wolframite-type InNbO₄
functional: ωB97X
theoretical band gap: 9.89 eV

BaYZn₄ (#71)
functional: HSE06
remark: doubtful: it relaxed to a cell whose proportions differ from the given one's by over 8%
density of states within about 0.2 eV of the Fermi level: 0.662 states/eV per atom

SrGeSn₂O₆ (#44)
functional: LDA
remark: doubtful: it includes the strain energy of another functional's geometry
formation energy: -2.12 eV per atom

CdZn3Se3Te (Cm)
functional: HSE06
shortest distance from Te to its first shell of neighbours: 2.603 Å
longest distance from Te to its first shell of neighbours: 2.741 Å

V₂CoSi₂ (#71)
functional: r2SCAN+rVV10
formation energy: -0.47 eV per atom

AgSnGaF₆ (#149), at 10 GPa
functional: r2SCAN
change in volume: -13.09 %

Cu₃Sn (#194), +1% biaxial strain in the (0001) plane
functional: HSE06
theoretical band gap: 0.00 eV
experiment: unstrained Cu3Sn (phase not stated): band gap 0 eV (a metal, no gap)

Ba3Se2Te (P-3m1)
functional: r2SCAN
volume: 39.0 Å³ per atom

MgZnCd2Te4 (Amm2)
functional: PBEsol
hole mass (harmonic mean over directions): 0.205 m_e
shear modulus (Hill average): 15.07 GPa
Young's modulus (Hill average): 40.33 GPa
highest zone-centre vibration of the computed cell: 256.6 cm⁻¹
energy of mixing from MgZn3Te4 and MgCd3Te4 in the Amm2 structure: 5.488 meV/atom
Poisson's ratio (Hill average): 0.338

Ge3Sb2SeTe5 (R3m)
functional: HSE03
theoretical band gap: 0.00 eV

NbVAl (#74)
functional: PET-OMat-S (machine-learned potential)
lowest optical phonon at the zone centre (negative if imaginary): 101.7 cm⁻¹

Ti2PdTe3Se3 (R3), on the lattice of PdPt2Te3Se3
functional: HSE06
density of states within about 0.2 eV of the Fermi level: 0.413 states/eV per atom

CaFeC (#129)
functional: r2SCAN
lattice constant a: 3.444 Å
lattice constant c: 8.082 Å
density: 3.740 g/cm³
mean distance to the nearest neighbour: 2.233 Å
mean distance from Ca to its 13 nearest neighbours: 3.086 Å

B₂Al₄Sb₅As (#156)
functional: PBEsol
remark: without LO-TO splitting
highest zone-center phonon: 576 cm⁻¹

Ba₄RhAsBr₂ (#10)
functional: WC
electron effective mass: 0.40 electron masses

ferroelectric LiNbO₃ (#161)
functional: LDA
theoretical band gap: 3.51 eV
experiment: band gap 4.0 eV (trigonal)

Rb₂CsKAg₄S₄ (#12)
functional: HSE06
theoretical smallest direct gap: 1.335 eV

CdTe, +4.5% uniaxial strain along [110]
functional: r2SCAN
energy relative to the unstrained cell: 8.253 meV/atom
uniaxial stress, positive in tension: 1.655 GPa

BAl₂N₃ (#44)
functional: r2SCAN
static dielectric constant: 11.4

Ca2SeTe (R3m)
functional: PBEsol
energy relative to the R-3m structure: 73.12 meV/atom

Ra2ZnSeO6 (Fm-3m)
functional: HISS
remark: doubtful: the cell is unstable against strain in DFT
elastic constant C11: 109.2 GPa
elastic constant C12: 150.3 GPa
elastic constant C44: 106.2 GPa

LiMoOsAl (F-43m)
functional: r2SCAN+SOC
formation energy: -0.34 eV per atom

Mg₂Pb₄TeSSe₄ (#12)
functional: mBEEF
remark: doubtful
electron effective mass: 0.23 electron masses

Na2BaSrAs2 (P-4m2)
functional: HSE06
formation energy: -0.95 eV per atom

SrMgHfPt₂ (#119)
functional: BEEF-vdW
formation energy: -0.80 eV per atom

Mg3Hf5ZrN3 (Cm)
functional: PET-OMAD-S (machine-learned potential)
shear modulus (Hill average): 61.79 GPa
Young's modulus (Hill average): 154.8 GPa
highest zone-centre vibration of the computed cell: 525.2 cm⁻¹
Poisson's ratio (Hill average): 0.253
longitudinal speed of sound in a polycrystal: 4.551 km/s
transverse speed of sound in a polycrystal: 2.617 km/s

Ca8SnGeP2 (I4/mmm)
functional: r2SCAN
volume: 29.6 Å³ per atom

Ag₂CdO₄ (#88)
functional: optB88-vdW
theoretical smallest direct gap: 0.908 eV

Rb₂PdF₆ (#164)
functional: r2SCAN
volume: 16.1 Å³ per atom
experiment: Rb2PdF6 (Fm-3m): volume 17.48 Å³/atom (diffraction)

SnPb₃STe₃ (#25)
functional: PBEsol
volume: 31.5 Å³ per atom

Bi₂OSe₂ (#12)
functional: HSE06+D3(BJ)
bulk modulus: 36 GPa

cubic MnZrF₆
functional: PBEsol+DMFT
theoretical band gap: 5.14 eV